Computed values

crystal, space group, system, functional, remark, result, experiment
benzene I (C₆H₆), -, +0.75% (010) biaxial strain, rVV10, -, volume 9 Å³/atom, "unstrained C6H6 (Pbca): volume = 10.30 Å³/atom (150 K, diffraction)"
tetragonal Pd₅Cu₄, I4/mmm, +1% (100) biaxial strain, r²SCAN, -, "density of states within about 0.2 eV of the Fermi level 0.691 states/eV per atom; energy relative to the unstrained cell 2.086 meV/atom; mean in-plane stress, positive in tension 2.460 GPa", -
orthorhombic Ba₄Mg₄AsP₃O₂, Amm2, -4.5% (010) biaxial strain, SevenNet-0+D3(BJ) (machine-learned potential), -, volume 21 Å³/atom, -
monoclinic CuInBr₄, C2/m, +2.4% (100) biaxial strain, PET-MAD-S 1.6+D3(BJ) (machine-learned potential), -, volume 27 Å³/atom, -
4H-zinc sulphide, -, -, MACE-MPA-0 (machine-learned potential), -, volume 20 Å³/atom, "volume = 19.81 Å³/atom (4-layer polytype, diffraction)"
Nb3TaCo4, P4/mmm, -, r²SCAN, -, density of states within about 0.2 eV of the Fermi level 0.361 states/eV per atom; shear modulus (Hill average) 89.70 GPa; Young's modulus (Hill average) 234.6 GPa; elastic constant C11 306.1 GPa; elastic constant C12 154.2 GPa; elastic constant C13 151.0 GPa, -
SrCaTeO5, Cm, -, r²SCAN, -, electron effective mass 0.58 m_e, -
orthorhombic CrNi₃Se₂S₂, Cmm2, -, HISS, -, calculated band gap 0.0 eV, -
cubic Rb₂LiCdF₆, Fm-3m, +1% (001) biaxial strain, r²SCAN, -, "density of states within about 0.2 eV of the Fermi level 0.734 states/eV per atom; energy relative to the unstrained cell 0.419 meV/atom; mean in-plane stress, positive in tension 0.702 GPa", -
orthorhombic manganese tetraboride (MnB₄), Pnnm, uniaxial [100] strain of +0.75%, r²SCAN, -, lattice constant a 4.630 Å; lattice constant b 5.330 Å; lattice constant c 2.932 Å; density 4.507 g/cm³; mean distance to the nearest neighbour 1.769 Å; shortest distance from B to its first shell of neighbours 1.710 Å, unstrained MnB4 (monoclinic): density = 4.45 g/cm³ (theoretical density)
trigonal Pt₃S₂Se₂Te₂, P3m1, -, TASK, -, density of states within about 0.2 eV of the Fermi level 0.340 states/eV per atom, -
orthorhombic Cu₂CdZrTe₄, Aem2, -, GGA-PBEsol, -, formation energy -0.2 eV/atom, -
Sc3PtNi2, P4/mmm, -, optB88-vdW+SOC, -, calculated band gap 0.0 eV, -
thortveitite-type In2Ge2O7, C2/m, -, PBE0-1/3, -, calculated smallest direct gap 5.473 eV, band gap = 4.43 eV
Hf2Zr4MnSn2, Amm2, -, WC, doubtful: it includes the strain energy of another functional's geometry, formation energy -0.4 eV/atom, -
hexagonal Co₃Si, P6₃/mmc, uniaxial [1-100] strain of +1.5%, r²SCAN, -, mean transverse strain -0.374 %, -